First-principles data

In the lab, Al (Fm-3m) shows a plasma energy of 12.3 eV (Drude fit to optical data) and a product of resistivity and mean free path of 7.6 10⁻¹⁶ Ω m² (single crystal, by Fuchs' model, residual resistivity against thickness). GGA-PBE gives Al in Fm-3m a density of electronic states g(E) within roughly 0.2 eV on either side of the Fermi level of 0.412 states/eV per atom, an average Fermi velocity of 14.34 10⁵ m/s, a direction-averaged Drude plasma frequency of 12.45 eV and a product of resistivity and electron mean free path, averaged over directions of 5.034 10⁻¹⁶ Ω m².